Calculated properties

MgIr2Ga in P4/mmm, +0.75% biaxial strain in the (100) plane; SCAN+rVV10; volume per atom 13.7 Å³/atom
Ta3Nb4 in I4/mmm, -0.8% biaxial strain in the (001) plane; HISS+SOC; calculated band-gap energy 0.00 eV
AlCu in P6/mmm, +1.2% uniaxial strain along [1-100]; TM; volume per atom 14.7 Å³/atom; vs expt.: unstrained AlCu (C2/m): volume = 14.03 Å³/atom (diffraction)
hexagonal ZnTe in P6_3mc, -0.75% biaxial strain in the (10-10) plane; DFT (r2SCAN) (remark: without LO-TO splitting); ω_max(Γ) 181 cm-1; vs expt.: unstrained ZnTe (zinc blende, F-43m): highest zone-centre phonon = 177 cm⁻¹ (single crystal, 300 K, off-resonance Raman)